Simulation summary

Formula; Space group; System; Method; Result; measured
BiCd2O6P; No. 36; -; HSE06; volume 13.6 Å³ per atom; -
C4H6N4O3S2; No. 2; under biaxial strain of -0.5% in the (100) plane; DD-r²SCANH; calculated band gap 6.13 eV; -
AlCu4InSc6; No. 69; -; r2SCAN; "lattice constant a 6.571 Å; lattice constant b 6.574 Å; lattice constant c 20.41 Å; density 5.015 g/cm³; mean distance to the nearest neighbour 2.836 Å"; -
W2S3Se; R3m; -; PET-MAD-S 1.6+D3(BJ) (machine-learned potential); volume 18.5 Å³ per atom; -
F (elemental fluorine); No. 139; -; LDA; volume 9.6 Å³ per atom; -
4H-stannic sulfide; No. 186; P = 2 GPa; r²SCAN+D3(BJ); calculated band gap 1.36 eV; SnS2 (4-layer polytype, P63mc) at ambient pressure: band gap = 2.22 eV (optical absorption)
Al5MgSc4; No. 123; (001)-plane biaxial strain: +3%, cell clamped out of plane; HSE06; calculated band gap 0.00 eV; -
Pb5Se6Sn; No. 12; -; PBEsol; formation energy -0.51 eV per atom; -
Bi3CsMg4; No. 123; -; LAK; volume 35.2 Å³ per atom; -
Ag2AuSn3; No. 194; -; SevenNet-0 (machine-learned potential); formation energy -0.08 eV per atom; -
Ba2CuPt3Sn4; No. 115; +1.5% [001] uniaxial strain; r²SCAN-L; density of states within about 0.2 eV of the Fermi level 0.512 states/eV per atom; -
Ag2PRbS4; No. 121; -; PBEsol; "elastic constant C13 34.26 GPa; elastic constant C33 43.46 GPa; elastic constant C44 12.51 GPa; Poisson's ratio (Hill average) 0.359; longitudinal speed of sound in a polycrystal 3.888 km/s; transverse speed of sound in a polycrystal 1.822 km/s"; -